DFT results

α-Li2O, uniaxial [001] strain of +1.5% | PBEsol+D3(BJ) (remark: without LO-TO splitting) | highest-frequency Γ mode without LO–TO splitting 581 cm^-1; vs measured: unstrained Li2O (antifluorite, Fm-3m): highest zone-centre phonon 520 cm⁻¹ (powder, Raman spectroscopy)
KRbNaBiF6 (F-43m), keeping the KRbNaInF6 lattice | PBEsol+D3(BJ)-ATM (remark: without LO-TO splitting) | highest-frequency Γ mode without LO–TO splitting 562 cm^-1
Cs3Ag2Cl2Br3 (I4/mmm), -1% uniaxial strain along [110] | r²SCAN (remark: without LO-TO splitting) | highest-frequency Γ mode without LO–TO splitting 200 cm^-1
D022 VNi3 | HSEsol (remark: without LO-TO splitting) | highest-frequency Γ mode without LO–TO splitting 296 cm^-1
In2Ga5P4As3 (Cm) | GGA-PBEsol (remark: without LO-TO splitting) | highest-frequency Γ mode without LO–TO splitting 360 cm^-1
HfW2O8 (P-3m1) | HSE06+D3 (remark: without LO-TO splitting) | highest-frequency Γ mode without LO–TO splitting 1082 cm^-1
VNb2Rh3 (P4/mmm) | SevenNet-l3i5 (machine-learned potential) (remark: without LO-TO splitting) | highest-frequency Γ mode without LO–TO splitting 211 cm^-1
Sr4CdHgAs4 (Cm), +1% biaxial strain in the (001) plane | GGA-PBEsol (remark: without LO-TO splitting) | highest-frequency Γ mode without LO–TO splitting 176 cm^-1
ordered In0.2Al0.8N (Imm2) | r²SCAN (remark: without LO-TO splitting) | highest-frequency Γ mode without LO–TO splitting 786 cm^-1
ordered Ge0.25Sn0.75 (I-42d) | MACE-MPA-0 (machine-learned potential) (remark: without LO-TO splitting) | highest-frequency Γ mode without LO–TO splitting 178 cm^-1
BaSr2O3 (Immm) | MACE-MPA-0 (machine-learned potential) (remark: without LO-TO splitting) | highest-frequency Γ mode without LO–TO splitting 452 cm^-1
AlCu (P6/mmm) | GGA-PBEsol (remark: doubtful: the k-mesh, or the interpolation on it, may be too coarse; without LO-TO splitting) | highest-frequency Γ mode without LO–TO splitting 362 cm^-1
CaInCl3 (Cmcm) | LDA (remark: without LO-TO splitting) | highest-frequency Γ mode without LO–TO splitting 280 cm^-1
Y2ZrIn2 (Immm) | SevenNet-l3i5 (machine-learned potential) (remark: doubtful: it relaxed to a cell whose proportions differ from the given one's by over 8%; without LO-TO splitting) | highest-frequency Γ mode without LO–TO splitting 167 cm^-1
Mg5ZnO6 (P-3m1), (0001) in-plane biaxial strain of +1.5% | GGA-PBEsol (remark: without LO-TO splitting) | highest-frequency Γ mode without LO–TO splitting 657 cm^-1
Sr2HfTe4 (Pbam) | GGA-PBEsol (remark: without LO-TO splitting) | highest-frequency Γ mode without LO–TO splitting 165 cm^-1
Mg2PtZn (P4/mmm) | GGA-PBEsol (remark: without LO-TO splitting) | highest-frequency Γ mode without LO–TO splitting 316 cm^-1
TaMoS3Te (P3m1) | rVV10 (remark: without LO-TO splitting) | highest-frequency Γ mode without LO–TO splitting 379 cm^-1
TiNbVBi (I4/mmm), +1% biaxial strain in the (100) plane, other dimensions held | PET-OMAD-S (machine-learned potential) (remark: without LO-TO splitting) | highest-frequency Γ mode without LO–TO splitting 231 cm^-1
Pt4Pd3Al (I4/mmm) | r²SCAN (remark: without LO-TO splitting) | highest-frequency Γ mode without LO–TO splitting 252 cm^-1
Rb3TlCl4 (I4/mmm) | r²SCAN (remark: without LO-TO splitting) | highest-frequency Γ mode without LO–TO splitting 131 cm^-1
Zr3In (Pmmm) | PET-OMat-S (machine-learned potential) (remark: without LO-TO splitting) | highest-frequency Γ mode without LO–TO splitting 175 cm^-1
Au3In (Pm-3m) | r²SCAN (remark: without LO-TO splitting) | highest-frequency Γ mode without LO–TO splitting 130 cm^-1
TiVNi6 (Cmmm) | SevenNet-0 (machine-learned potential) (remark: without LO-TO splitting) | highest-frequency Γ mode without LO–TO splitting 294 cm^-1